DFT (PBE) gives CCa5La2 in P63/mmc a crystallographic density D_x of 2.79 g/cm³, an energy above the convex hull of competing phases of 18 meV atom⁻¹, a cohesive energy (E_coh) of 3.26 eV atom⁻¹ and a total density of states (TDOS) at E_F of 0.99 per eV per atom.

r²SCAN+rVV10 predicts that BiCsMn in P4/nmm has a site magnetic moment (max.) of 4.38 μB, a magnetization of 0.00 T and an E(lowest non-FM order) − E(FM) of -202 meV per magnetic atom. In the lab, it shows an ordered moment of 4.33 μB (powder, for Mn, 8.5 K, neutron diffraction).

r2SCAN meta-GGA predicts that BaNiS3V in Cmcm (remark: the magnetic order is undecided) has a net magnetic moment μ of 0.2 μB per atom.

r2SCAN meta-GGA gives InY in Cmcm a shear modulus G of 33 GPa and a Young's modulus of 85 GPa.

r2SCAN meta-GGA predicts that AsCdPd2 in Cmcm has a formation energy of -0.4 eV atom⁻¹.

DD-r²SCANH predicts that AlO9P3 in R-3 has a bandgap difference (lowest direct − fundamental, DD-r2SCANH) of 0.00 eV.

G0W0 with spin-orbit coupling gives CsSnF5 in P4/mmm a calculated bandgap energy of 9.7 eV.

HSE06 hybrid DFT predicts that LiAuF4 in I4/mcm has a calculated bandgap energy of 3.9 eV.

rev-vdW-DF2 predicts that FLiO3S in C2/m has a ΔE_vac across an isolated layer of 0.00 eV.

r2SCAN meta-GGA predicts that Ba2Cd3Mg14 in R-3m has a net magnetic moment μ of 0.0 μB per atom.

r²SCAN+rVV10 predicts that Cl6Na3V in P21/c has a formation energy of -2.0 eV atom⁻¹.

r2SCAN meta-GGA predicts that BaAgF4 in Cmc21 has a calculated bandgap energy of 0.9 eV.